Simulation summary

| Compound | Space group | System | Functional | Remark | Result | measured |
|---|---|---|---|---|---|---|
| SrLa2S2F4 | I4/mmm | - | DD-r2SCANH | - | calculated widest band gap in the vicinity of the Fermi level 3.608 eV; calculated E_LUMO − E_HOMO 3.608 eV | - |
| BaH4O2I2 | C2/c | S substituting for I, 1 in 8 | HSE | - | calculated widest band gap in the vicinity of the Fermi level 2.648 eV; calculated E_LUMO − E_HOMO 1.947 eV; total magnetic moment per cell 1 μ_B | - |
| Sc3In3Al2N8 | P3m1 | point defect In_Al^{×} (site 2 of 2), 32 atoms per supercell | HSE | - | calculated widest band gap in the vicinity of the Fermi level 2.664 eV; calculated E_LUMO − E_HOMO 2.664 eV | - |
| Sr2AlNbO6 | Fm-3m | - | r2SCANh | - | calculated widest band gap in the vicinity of the Fermi level 4.298 eV; calculated E_LUMO − E_HOMO 4.298 eV | - |
| Mg5ZnO6 | R32 | neutral Mg vacancy (site 1 of 2), 48-atom cell | HSE | - | calculated widest band gap in the vicinity of the Fermi level 3.557 eV; calculated E_LUMO − E_HOMO 0.000 eV; total magnetic moment per cell 0.000 μ_B; maximum local spin moment 0.399 μ_B | - |
| HfZr2PtSe8 | P2/m | Te substituting for Se (next to 2 Pt and 1 Zr), 1 in 16 | B3PW91 | - | calculated widest band gap in the vicinity of the Fermi level 1.469 eV; calculated E_LUMO − E_HOMO 1.469 eV | - |
| Ta2VO6 | P4_2/mnm | point defect Lu_Ta, 1/8 substitution | HSE | not the ground state; doubtful | calculated widest band gap in the vicinity of the Fermi level 1.489 eV | - |
| zircon-type lutetium orthovanadate | - | point defect In_V, 1/6 substitution | r²SCAN | - | calculated widest band gap in the vicinity of the Fermi level 2.849 eV; calculated E_LUMO − E_HOMO 0.000 eV | undoped LuVO4 (I41/amd): band gap 3.76 eV (optical absorption) |
| MgZn7S7Se | P3m1 | point defect As_S (site 6 of 7), 1/21 substitution | GGA-PBEsol | - | calculated widest band gap in the vicinity of the Fermi level 1.484 eV; calculated E_LUMO − E_HOMO 0.000 eV | - |
| lead(II) oxide | P2_12_12_1 | point defect Bi_Pb (site 2 of 2), 1/16 substitution | MS1 | - | calculated widest band gap in the vicinity of the Fermi level 1.799 eV; calculated E_LUMO − E_HOMO 0.000 eV | undoped PbO (phase not stated): band gap 2.76 eV |
| Ge9Si7 | R3m | point defect Al_Ge (site 6 of 9), 1/27 substitution | r²SCAN | doubtful | calculated widest band gap in the vicinity of the Fermi level 0.425 eV | - |
| ScCu2InO4 | C2/m | point defect Cd_Sc, 1/4 substitution | HISS | - | calculated widest band gap in the vicinity of the Fermi level 1.748 eV; calculated E_LUMO − E_HOMO 0.872 eV; total magnetic moment per cell 1 μ_B; maximum local spin moment 0.475 μ_B | - |
| SrAgCrSe3 | P2_1/m | - | r2SCANh | - | calculated widest band gap in the vicinity of the Fermi level 0.927 eV; calculated E_LUMO − E_HOMO 0.927 eV; maximum local spin moment 3.171 μ_B | - |
| InGa3P2As2 | R3m | point defect Ga_P^{×} (site 3 of 4), 48 atoms per supercell | r²SCAN | doubtful: the moment doesn't fit the electron count, so bands are partly filled on this k-mesh | calculated widest band gap in the vicinity of the Fermi level 0.276 eV; calculated E_LUMO − E_HOMO 0.000 eV | - |
| SiO2 | Im-3m | Ag substituting for Si, 1 in 8 | DFT-LDA | - | calculated widest band gap in the vicinity of the Fermi level 4.222 eV; calculated E_LUMO − E_HOMO 0.000 eV | undoped SiO2 (phase not stated): band gap 9.0 eV (300 K) |
| Na2ZrGe2SO6 | P1 | far pair | rev-vdW-DF2 | - | calculated widest band gap in the vicinity of the Fermi level 3.190 eV; calculated E_LUMO − E_HOMO 3.190 eV | - |
| PdSiS3 | C2/m | point defect Bi_Pd, 1/6 substitution | DFT-LDA | - | calculated widest band gap in the vicinity of the Fermi level 0.921 eV; calculated E_LUMO − E_HOMO 0.000 eV | - |
| CaOF | C2/m | point defect N_O, 1/8 substitution | HSE | - | calculated widest band gap in the vicinity of the Fermi level 2.527 eV; calculated E_LUMO − E_HOMO 2.527 eV; total magnetic moment per cell 1 μ_B; maximum local spin moment 0.380 μ_B | - |
| gamma-Sr2GeSe4 | - | point defect Cl_Se (3-fold site), 1/16 substitution | HSE | - | calculated widest band gap in the vicinity of the Fermi level 1.232 eV; calculated E_LUMO − E_HOMO 1.232 eV; total magnetic moment per cell 1 μ_B; maximum local spin moment 0.247 μ_B | undoped Sr2GeSe4 (Ama2): band gap 2.0 eV (optical) |
| CdSn2O2Br2 | - | sheet | HSE12s | - | calculated widest band gap in the vicinity of the Fermi level 3.325 eV; calculated E_LUMO − E_HOMO 3.325 eV | - |
| alpha-PbO2-type germanium dioxide | - | point defect Pd_Ge, 1/8 substitution | TPSSh | - | calculated widest band gap in the vicinity of the Fermi level 2.861 eV; calculated E_LUMO − E_HOMO 2.861 eV | undoped GeO2 (rutile, P42/mnm): band gap 4.68 eV (10 K, optical absorption) |
| KGaPH | P3m1 | - | HSE | - | calculated widest band gap in the vicinity of the Fermi level 2.704 eV; calculated E_LUMO − E_HOMO 2.704 eV | - |
| Ag2BiInS4 | Pmn2_1 | point defect Si_In, 1/4 substitution | HSE | - | calculated widest band gap in the vicinity of the Fermi level 1.477 eV; calculated E_LUMO − E_HOMO 0.000 eV | - |
| BaLa2ZnS5 | I4/mcm | point defect Ce_La, 1/8 substitution | HSE | doubtful | calculated widest band gap in the vicinity of the Fermi level 2.098 eV | - |